Lattice constant a: theory against experiment

Mn4Nb2O9 (P-3c1)
- calculated, DFT-PBE: 5.294 Å
- calculated, DFT-PBEsol: 5.21 Å
- calculated, DFT-r2SCAN: 5.286 Å
- calculated, DFT-HSE06: 5.308 Å
- calculated, r2SCAN+D4: 5.275 Å
- calculated, PBE0: 5.309 Å
- calculated, r2SCAN0: 5.297 Å
- calculated, DFT (LDA): 5.117 Å
- experiment: 5.335 Å (diffraction)
- experiment: 5.324 Å (powder, 295 K, X-ray diffraction)
- experiment: 5.327 Å (powder, 295 K, X-ray diffraction)

YbRu2Ge2 (I4/mmm)
- calculated, DFT-PBEsol: 4.186 Å
- calculated, DFT-r2SCAN: 4.232 Å
- experiment: 4.21 Å (tetragonal ThCr2Si2 type, 300 K, X-ray powder diffraction)

LuH3 (P-3c1)
- calculated, DFT-PBEsol: 6.042 Å
- calculated, DFT-r2SCAN: 6.1 Å
- experiment: 6.173 Å (trigonal, 300 K, powder XRD)
- experiment: 6.182 Å (hexagonal (hcp-LuH3), powder, X-ray diffraction refinement)

filled skutterudite ThRu4P12
- calculated, DFT-r2SCAN: 8.074 Å
- experiment: 8.046 Å (filled skutterudite)

L12 ScGa3 (Pm-3m)
- calculated, DFT-r2SCAN: 4.078 Å
- calculated, DFT-PBE: 4.124 Å
- calculated, DFT-PBEsol: 4.051 Å
- experiment: 4.092 Å (cubic AuCu3-type, powder X-ray diffraction)

Ba2NiSi3 (P-62m)
- calculated, DFT-r2SCAN: 11.43 Å
- experiment: 11.392 Å (293 K)

BaSnGe3O9 (P-6c2)
- calculated, DFT-PBEsol: 6.925 Å
- experiment: 6.894 Å (diffraction)

Cu2FeSnS4 (P-42m)
- calculated, DFT-PBEsol: 5.379 Å
- calculated, DFT-r2SCAN: 5.448 Å
- experiment: 5.414 Å (diffraction)

TmPO4 (I41/amd)
- calculated, revTPSS: 6.84 Å
- calculated, DFT (LDA): 6.718 Å
- calculated, DFT-PBEsol: 6.8 Å
- calculated, DFT-PBE: 6.887 Å
- calculated, PBE0: 6.821 Å
- calculated, DFT-r2SCAN: 6.802 Å
- calculated, DFT-HSE06: 6.823 Å
- calculated, r2SCAN+rVV10: 6.775 Å
- experiment: 6.839 Å (tetragonal)
- experiment: 6.829 Å (diffraction)
- experiment: 6.83 Å (xenotime, single crystal, single-crystal X-ray diffraction)

Pt3Si (I4/mcm)
- calculated, DFT-r2SCAN: 5.489 Å
- experiment: 5.46 Å (U3Si type)

vacancy-ordered double perovskite Rb2SnCl6
- calculated, DFT-PBE: 10.44 Å
- calculated, DFT-PBEsol: 10.09 Å
- calculated, DFT-r2SCAN: 10.16 Å
- experiment: 10.12 Å (K2PtCl6 type (J11))
- experiment: 10.137 Å (diffraction)
- experiment: 10.096 Å (K2PtCl6 type)
- experiment: 10.14 Å (powder X-ray diffraction)

Ag3AsS3 (R3c)
- calculated, DFT-r2SCAN: 10.71 Å
- calculated, DFT-PBEsol: 10.63 Å
- experiment: 10.77 Å (proustite)